formula; symmetry; case; theory; remark; result; measured
Al3Zn2Mg; Cmmm; -; HSE06; -; cell volume per atom 16.9 Å3/atom; -
Hf4ZrRh; P4/mmm; -; r²SCAN+SOC; -; cell volume per atom 20.7 Å3/atom; -
Cu2B2STe2Se; C2; -; PBEsol; -; "harmonic mean of the directional hole effective masses 0.282 m_e; arithmetic mean of the Voigt and Reuss shear moduli 44.75 GPa; E_Hill 115.2 GPa; highest Γ-point phonon frequency of the simulation cell 600.2 cm-1; ΔE_mix vs. C2 Cu2B2SSe3 and C2 Cu2B2STe3 20.01 meV atom⁻¹; Poisson's ratio νH in the Hill approximation 0.287"; -
Mg3HgTeSe3; R3m; -; LDA; doubtful: it includes the strain energy of another functional's geometry; ΔHf -0.87 eV per atom; -
IrMoV2; Fm-3m; -; optB86b-vdW; -; calculated VBM–CBM gap 0.00 eV; -
Zr2NiIn; P4/mmm; -; PET-OMat-S (machine-learned potential); -; cell volume per atom 19.3 Å3/atom; -
Ni3Pt6Nb2Sc; C2/m; -; vdW-DF-cx; doubtful: it includes the strain energy of another functional's geometry; ΔE_mix vs. P4/mmm ScPt2Ni and P4/mmm NbPt2Ni -56.72 meV atom⁻¹; -
NaSbS2; C2/c; on the lattice of NaAsS2; HSE06; -; calculated direct band gap 0.790 eV; NaSbS2 (alloy, Fm-3m): smallest direct gap 2.0 eV (film, optical absorption)
MgSnGe2O4; I4mm; -; MVS; doubtful; harmonic mean of the directional hole effective masses 2.068 m_e; -
SnCd2Cs2Te4; C2/m; -3% uniaxial strain along [100]; r2SCAN; -; "ΔE vs. the undeformed cell 3.987 meV atom⁻¹; uniaxial normal stress (compression negative) -1.107 GPa"; -
WV2O8; Cm; -; PBEsol; -; "harmonic mean of the directional hole effective masses 1.843 m_e; arithmetic mean of the Voigt and Reuss shear moduli 53.04 GPa; E_Hill 136.1 GPa; Poisson's ratio νH in the Hill approximation 0.283; aggregate compressional wave velocity VP 5.994 km s⁻¹; vt (polycrystal) 3.298 km s⁻¹"; -
SnCu2BeSeS3; P1; -; PBEsol; -; CBM effective mass 0.12 m_e; -
Ga6AsP3Sb2; P1; -; PBEsol; -; calculated VBM–CBM gap 0.49 eV; -
AlGaN2; R3m; +1.6% biaxial strain in the (0001) plane, other dimensions held; HSE06; -; calculated direct band gap 3.706 eV; -
Al5Ti; Amm2; -; SOGGA11; -; cell volume per atom 16.9 Å3/atom; -
WHfC; P31m; -; LDA; -; ΔHf -0.48 eV per atom; -
Sn2SrBaN4; I-4; -; PBEsol; -; cell volume per atom 17.5 Å3/atom; -
Pb3SrS4; R-3m; +0.5% uniaxial strain along [1-100]; PET-OMAD-S (machine-learned potential); -; "ΔE vs. the undeformed cell 0.106 meV atom⁻¹; uniaxial normal stress (compression negative) 0.257 GPa"; -
Cu2InGaSe2O2; Fmm2; -; r2SCAN; -; ΔHf -0.76 eV per atom; -
RuHf2; P-3m1; -; SevenNet-l3i5 (machine-learned potential); -; cell volume per atom 18.8 Å3/atom; -
Nb2HfC3; P-3m1; -; AM05; -; cell volume per atom 11.4 Å3/atom; -
BeRb2O2; I4/mmm; -; evGW@r²SCAN; -; calculated VBM–CBM gap 5.88 eV; -
NiIr4; R-3m; -; HSE06; -; calculated VBM–CBM gap 0.00 eV; -
Pt3CaP; P4mm; -; OFR2; -; ΔHf -0.88 eV per atom; -